First-principles data

Q: What does DFT (r2SCAN) give for phi-In$_2$Ag (I4/mcm)?
A: The highest phonon frequency is 170 cm-1, the mean phonon frequency is 80 cm-1, the Debye temperature of the mean phonon frequency is 154 K, the widest phonon gap is 0 cm-1, the zero point energy is 14.9 meV/atom and the isochoric specific heat at 298 K is 0.218 J/(g K).

Q: What does r2SCAN+rVV10 give for CoK$_6$Se$_4$ (P6$_3$mc)?
A: The highest phonon frequency is 215 cm-1, the highest longitudinal phonon frequency at gamma is 215 cm-1, the mean phonon frequency is 117 cm-1, the Debye temperature of the mean phonon frequency is 225 K, the widest phonon gap is 11 cm-1 and the zero point energy is 21.8 meV/atom.

Q: What does r2SCAN+U give for Fe$_2$O$_5$Te (P2$_1$/c)?
A: The highest phonon frequency is 777 cm-1, the mean phonon frequency is 351 cm-1, the Debye temperature of the mean phonon frequency is 673 K, the widest phonon gap is 0 cm-1, the zero point energy is 65.3 meV/atom and the isochoric specific heat at 298 K is 0.483 J/(g K).

Task: estimate the r2SCAN+U result for denningite-type MnCuTe$_4$O$_{10}$.
Answer: highest phonon frequency 765 cm-1, mean phonon frequency 333 cm-1, Debye temperature of the mean phonon frequency 639 K, widest phonon gap 66 cm-1, zero point energy 62.0 meV/atom and isochoric specific heat at 298 K 0.396 J/(g K)

Task: estimate the r2SCAN+U result for MnFeF$_5$·2H$_2$O (Imma).
Answer: highest phonon frequency 3684 cm-1, highest longitudinal phonon frequency at gamma 3684 cm-1, mean phonon frequency 715 cm-1, Debye temperature of the mean phonon frequency 1372 K, widest phonon gap 1890 cm-1 and zero point energy 133.0 meV/atom

Task: estimate the DFT (r2SCAN) result for BaPdSi3 (I4mm).
Answer: highest phonon frequency 336 cm-1, mean phonon frequency 185 cm-1, Debye temperature of the mean phonon frequency 354 K, widest phonon gap 10 cm-1, zero point energy 34.4 meV/atom and isochoric specific heat at 298 K 0.352 J/(g K)
As measured, it has a Debye temperature of 344 K (polycrystal, calorimetric, low-temperature heat capacity).

Task: estimate the DFT (r2SCAN) result for Hf$_4$CN$_3$ (R-3m).
Answer: highest phonon frequency 665 cm-1, mean phonon frequency 329 cm-1, Debye temperature of the mean phonon frequency 630 K, widest phonon gap 246 cm-1, zero point energy 61.1 meV/atom and isochoric specific heat at 298 K 0.204 J/(g K)

Q: What does r2SCAN+U give for Ca2Co(BO3)2 (C2/m)?
A: The highest phonon frequency is 1419 cm-1, the highest longitudinal phonon frequency at gamma is 1419 cm-1, the mean phonon frequency is 477 cm-1, the Debye temperature of the mean phonon frequency is 915 K, the widest phonon gap is 216 cm-1 and the zero point energy is 88.7 meV/atom.

Task: estimate the DFT (r2SCAN) result for BiCa$_3$O$_3$Cl$_3$ (Pnma).
Answer: highest phonon frequency 620 cm-1, highest longitudinal phonon frequency at gamma 620 cm-1, mean phonon frequency 232 cm-1, Debye temperature of the mean phonon frequency 445 K, widest phonon gap 26 cm-1 and zero point energy 43.1 meV/atom

Q: What does DFT (r2SCAN) give for SnGaBaH (P3m1)?
A: The highest phonon frequency is 1308 cm-1, the highest longitudinal phonon frequency at gamma is 1293 cm-1, the mean phonon frequency is 318 cm-1, the Debye temperature of the mean phonon frequency is 609 K, the widest phonon gap is 549 cm-1 and the zero point energy is 59.1 meV/atom.

Task: estimate the DFT (r2SCAN) result for melilite-type ZnSr$_2$Ge$_2$OS$_6$.
Answer: highest phonon frequency 703 cm-1, highest longitudinal phonon frequency at gamma 703 cm-1, mean phonon frequency 226 cm-1, Debye temperature of the mean phonon frequency 433 K, widest phonon gap 190 cm-1 and zero point energy 42.0 meV/atom

Task: estimate the DFT (r2SCAN) result for KAs4O6(N3) (P6/mmm).
Answer: highest phonon frequency 2153 cm-1, highest longitudinal phonon frequency at gamma 2153 cm-1, mean phonon frequency 395 cm-1, Debye temperature of the mean phonon frequency 758 K, widest phonon gap 690 cm-1 and zero point energy 73.4 meV/atom

Q: What does r2SCAN+rVV10 give for Au$_2$BaGeS$_4$ (I222)?
A: The highest phonon frequency is 388 cm-1, the highest longitudinal phonon frequency at gamma is 388 cm-1, the mean phonon frequency is 180 cm-1, the Debye temperature of the mean phonon frequency is 345 K, the widest phonon gap is 55 cm-1 and the zero point energy is 33.5 meV/atom.

Q: What does DFT (r2SCAN) give for MoV$_4$S$_8$ (P6$_3$/mmc) (remark: may be too low, without LO-TO splitting)?
A: The highest phonon frequency is 449 cm-1.

Task: estimate the r2SCAN+rVV10 result for BaY2O2 (I4/mmm) (remark: has imaginary modes; may be too low, without LO-TO splitting).
Answer: highest phonon frequency 581 cm-1

Q: What does DFT (r2SCAN) give for Ag$_2$La$_2$O$_2$SeS (P4mm)?
A: The highest phonon frequency is 532 cm-1, the highest longitudinal phonon frequency at gamma is 531 cm-1, the mean phonon frequency is 183 cm-1, the Debye temperature of the mean phonon frequency is 351 K, the widest phonon gap is 15 cm-1 and the zero point energy is 34.0 meV/atom.

Task: estimate the r2SCAN+rVV10 result for Cu$_2$Ba$_3$Cs$_2$Sb$_2$S$_{10}$ (C2/m).
Answer: highest phonon frequency 426 cm-1, mean phonon frequency 156 cm-1, Debye temperature of the mean phonon frequency 299 K, widest phonon gap 59 cm-1, zero point energy 29.0 meV/atom and isochoric specific heat at 298 K 0.325 J/(g K)

Q: What does r2SCAN+U give for VP2O7 (C2/c)?
A: The highest phonon frequency is 1365 cm-1, the highest longitudinal phonon frequency at gamma is 1356 cm-1, the mean phonon frequency is 536 cm-1, the Debye temperature of the mean phonon frequency is 1027 K, the widest phonon gap is 75 cm-1 and the zero point energy is 99.6 meV/atom.

Q: What does DFT (r2SCAN) give for CaPdIn (Pnma)?
A: The highest phonon frequency is 192 cm-1, the mean phonon frequency is 120 cm-1, the Debye temperature of the mean phonon frequency is 231 K, the widest phonon gap is 0 cm-1, the zero point energy is 22.4 meV/atom and the isochoric specific heat at 298 K is 0.278 J/(g K).

Task: estimate the DFT (r2SCAN) result for scheelite-type LuVO4 (I41/a).
Answer: highest phonon frequency 917 cm-1, highest longitudinal phonon frequency at gamma 915 cm-1, mean phonon frequency 388 cm-1, Debye temperature of the mean phonon frequency 743 K, widest phonon gap 204 cm-1 and zero point energy 72.1 meV/atom

Q: What does DFT (r2SCAN) give for AgSiF6 (#2)?
A: The highest phonon frequency is 880 cm-1, the highest longitudinal phonon frequency at gamma is 880 cm-1, the mean phonon frequency is 350 cm-1, the Debye temperature of the mean phonon frequency is 671 K, the widest phonon gap is 49 cm-1 and the zero point energy is 65.0 meV/atom.

Task: estimate the DFT (r2SCAN) result for LaAg2 (Imma).
Answer: highest phonon frequency 155 cm-1, mean phonon frequency 89 cm-1, Debye temperature of the mean phonon frequency 171 K, widest phonon gap 0 cm-1, zero point energy 16.6 meV/atom and isochoric specific heat at 298 K 0.207 J/(g K)

Q: What does r2SCAN+rVV10 give for YKGeS4 (#4)?
A: The highest phonon frequency is 448 cm-1, the highest longitudinal phonon frequency at gamma is 448 cm-1, the mean phonon frequency is 200 cm-1, the Debye temperature of the mean phonon frequency is 383 K, the widest phonon gap is 79 cm-1 and the zero point energy is 37.1 meV/atom.

Task: estimate the DFT (r2SCAN) result for SrTlF$_5$ (C2/c).
Answer: highest phonon frequency 472 cm-1, highest longitudinal phonon frequency at gamma 472 cm-1, mean phonon frequency 228 cm-1, Debye temperature of the mean phonon frequency 437 K, widest phonon gap 0 cm-1 and zero point energy 42.3 meV/atom